{"compound": "Ta2W3Ru4", "space_group": "P-3m1", "method": "BEEF-vdW", "near-Fermi-level density of states (DOS, window half-width ≈ 0.2 eV) [states/eV per atom]": 1.223}
{"compound": "WRu₈", "space_group": "I4/mmm, #139", "method": "vdW-DF3-opt1", "near-Fermi-level density of states (DOS, window half-width ≈ 0.2 eV) [states/eV per atom]": 1.113}
{"compound": "YZnAl", "space_group": "Imm2, #44", "method": "HSE06", "near-Fermi-level density of states (DOS, window half-width ≈ 0.2 eV) [states/eV per atom]": 0.494}
{"compound": "LaCuPO", "space_group": "R-3m, #166", "method": "PBEsol", "near-Fermi-level density of states (DOS, window half-width ≈ 0.2 eV) [states/eV per atom]": 0.472}
{"compound": "HfZrLiCuSn₄", "space_group": "Pmm2, #25", "method": "r2SCAN-L", "near-Fermi-level density of states (DOS, window half-width ≈ 0.2 eV) [states/eV per atom]": 0.479}
{"compound": "TiMoN", "space_group": "I4₁md, #109", "method": "WC", "near-Fermi-level density of states (DOS, window half-width ≈ 0.2 eV) [states/eV per atom]": 0.737}
{"compound": "SnSi₂C₂", "space_group": "R3m, #160", "method": "r2SCAN+rVV10", "near-Fermi-level density of states (DOS, window half-width ≈ 0.2 eV) [states/eV per atom]": 0.112}
{"compound": "MnNbZn₄", "space_group": "F-43m, #216", "method": "LDA", "near-Fermi-level density of states (DOS, window half-width ≈ 0.2 eV) [states/eV per atom]": 0.845, "spin polarisation of the electronic states near the Fermi level [%]": 47.72, "maximum site-projected spin moment [μB]": 2.464}
{"compound": "NbIr2Co", "space_group": "P4/mmm", "method": "PBEsol", "near-Fermi-level density of states (DOS, window half-width ≈ 0.2 eV) [states/eV per atom]": 0.522, "Fermi-surface average of v_F [10⁵ m/s]": 4.814, "Hill shear modulus [GPa]": 188.1, "Young's modulus (Voigt–Reuss–Hill average) [GPa]": 470.5, "elastic stiffness constant C11 [GPa]": 510.9, "elastic stiffness constant C12 [GPa]": 205.2}
{"compound": "Ru3NiGa2", "space_group": "P-3m1", "method": "PBEsol", "near-Fermi-level density of states (DOS, window half-width ≈ 0.2 eV) [states/eV per atom]": 0.900}
{"compound": "MgHf₃Pt₂", "space_group": "P4/mmm, #123", "method": "HSE06", "near-Fermi-level density of states (DOS, window half-width ≈ 0.2 eV) [states/eV per atom]": 0.544}
{"compound": "InGaAs₂", "space_group": "R-3m, #166", "method": "PBEsol", "near-Fermi-level density of states (DOS, window half-width ≈ 0.2 eV) [states/eV per atom]": 0.537, "Fermi-surface average of v_F [10⁵ m/s]": 7.952}
{"compound": "Pt5Mn", "space_group": "P4/mmm", "method": "HSE06", "remark": "not the ground state", "near-Fermi-level density of states (DOS, window half-width ≈ 0.2 eV) [states/eV per atom]": 0.552, "spin polarisation of the electronic states near the Fermi level [%]": 38.30, "Hill shear modulus [GPa]": 66.23, "Young's modulus (Voigt–Reuss–Hill average) [GPa]": 181.2, "elastic stiffness constant C11 [GPa]": 332.1, "elastic stiffness constant C12 [GPa]": 137.4}
{"compound": "Nb₂C (niobium hemicarbide)", "space_group": "P-3m1, #164", "method": "TM", "near-Fermi-level density of states (DOS, window half-width ≈ 0.2 eV) [states/eV per atom]": 0.427, "Fermi-surface average of v_F [10⁵ m/s]": 2.991}
{"compound": "CoPtAs", "space_group": "P4/nmm", "method": "SCAN", "near-Fermi-level density of states (DOS, window half-width ≈ 0.2 eV) [states/eV per atom]": 0.264}
{"compound": "InNbS₃", "space_group": "P2₁/m, #11", "system": "(100) in-plane biaxial strain of -1%", "method": "r2SCAN-L", "near-Fermi-level density of states (DOS, window half-width ≈ 0.2 eV) [states/eV per atom]": 0.207}
{"compound": "SrRuO₃ (monostrontium ruthenate)", "space_group": "P6₃mc, #186", "system": "at 20 GPa", "method": "vdW-DF3-opt2", "near-Fermi-level density of states (DOS, window half-width ≈ 0.2 eV) [states/eV per atom]": 0.673}
{"compound": "Ta2MoSe2Te4", "space_group": "P3m1", "method": "r2SCAN", "near-Fermi-level density of states (DOS, window half-width ≈ 0.2 eV) [states/eV per atom]": 0.668}
{"compound": "Sr₆IrO", "space_group": "P-31m, #162", "system": "uniaxial strain ∥ [0001]: +0.8%", "method": "vdW-DF2", "near-Fermi-level density of states (DOS, window half-width ≈ 0.2 eV) [states/eV per atom]": 0.603, "energy relative to the unstrained structure [meV atom⁻¹]": 0.497, "uniaxial stress σ (positive in tension) [GPa]": 0.444}
{"compound": "Ti₂ZnN MAX phase", "system": "(0001) in-plane biaxial strain of -1%", "method": "BEEF-vdW", "near-Fermi-level density of states (DOS, window half-width ≈ 0.2 eV) [states/eV per atom]": 0.607, "energy relative to the unstrained structure [meV atom⁻¹]": 2.683, "⟨σ_∥⟩ (tension positive) [GPa]": -2.770}
{"compound": "CsCl-type RhIn", "system": "uniaxial strain ∥ [111]: +1.5%", "method": "PBEsol+SOC", "near-Fermi-level density of states (DOS, window half-width ≈ 0.2 eV) [states/eV per atom]": 0.630, "Fermi-surface average of v_F [10⁵ m/s]": 3.744}
{"compound": "SrRh₄P₃", "space_group": "P4/mmm, #123", "method": "PBEsol", "near-Fermi-level density of states (DOS, window half-width ≈ 0.2 eV) [states/eV per atom]": 0.343, "Hill shear modulus [GPa]": 66.50, "Young's modulus (Voigt–Reuss–Hill average) [GPa]": 169.4, "elastic stiffness constant C11 [GPa]": 276.5, "elastic stiffness constant C12 [GPa]": 145.5, "elastic stiffness constant C13 [GPa]": 72.42}
{"compound": "Cu2GeTe3", "space_group": "Imm2", "system": "+1% uniaxial strain along [001]", "method": "r2SCAN", "near-Fermi-level density of states (DOS, window half-width ≈ 0.2 eV) [states/eV per atom]": 0.151}
{"compound": "Ti₂VNi₃", "space_group": "R-3m, #166", "method": "LDA", "near-Fermi-level density of states (DOS, window half-width ≈ 0.2 eV) [states/eV per atom]": 1.377}
{"compound": "Ni₇Sn", "space_group": "P-6m2, #187", "system": "(0001) in-plane biaxial strain of -1.2%", "method": "SCAN+rVV10", "near-Fermi-level density of states (DOS, window half-width ≈ 0.2 eV) [states/eV per atom]": 0.883, "spin polarisation of the electronic states near the Fermi level [%]": -58.12, "maximum site-projected spin moment [μB]": 0.811}
{"compound": "Ru7Rh2Ni", "space_group": "P3m1", "system": "-4.5% biaxial strain in the (0001) plane, other dimensions held", "method": "HISS", "near-Fermi-level density of states (DOS, window half-width ≈ 0.2 eV) [states/eV per atom]": 0.564, "energy relative to the unstrained structure [meV atom⁻¹]": 158.2, "⟨σ_∥⟩ (tension positive) [GPa]": -49.77}
{"compound": "ZrTiCu", "space_group": "P4/nmm", "method": "LAK", "near-Fermi-level density of states (DOS, window half-width ≈ 0.2 eV) [states/eV per atom]": 0.530}
{"compound": "AlB2-type titanium diboride", "system": "uniaxial strain ∥ [11-20]: +1.2%", "method": "PBEsol", "near-Fermi-level density of states (DOS, window half-width ≈ 0.2 eV) [states/eV per atom]": 0.131, "energy relative to the unstrained structure [meV atom⁻¹]": 2.108, "uniaxial stress σ (positive in tension) [GPa]": 7.602}
{"compound": "Pd3Co2", "space_group": "Cmmm", "method": "BEEF-vdW", "near-Fermi-level density of states (DOS, window half-width ≈ 0.2 eV) [states/eV per atom]": 1.039, "spin polarisation of the electronic states near the Fermi level [%]": -75.52, "maximum site-projected spin moment [μB]": 1.993}
{"compound": "Fe₃Se₄ (triiron tetraselenide)", "space_group": "C2/m, #12", "observed": "ordered moment 2.27 μB (monoclinic Cr3S4 type, powder, for Fe, 4.2 K, neutron diffraction)", "method": "PBEsol", "near-Fermi-level density of states (DOS, window half-width ≈ 0.2 eV) [states/eV per atom]": 0.894, "spin polarisation of the electronic states near the Fermi level [%]": -20.45, "maximum site-projected spin moment [μB]": 1.168}
{"compound": "Mg₂LaAs₂", "space_group": "P-3m1, #164", "system": "(0001) in-plane biaxial strain of +3%", "method": "revTPSS", "near-Fermi-level density of states (DOS, window half-width ≈ 0.2 eV) [states/eV per atom]": 0.403}
{"compound": "LaFe₂Ga", "space_group": "P6₃/mmc, #194", "method": "LDA", "near-Fermi-level density of states (DOS, window half-width ≈ 0.2 eV) [states/eV per atom]": 0.873, "spin polarisation of the electronic states near the Fermi level [%]": 13.20, "maximum site-projected spin moment [μB]": 0.910}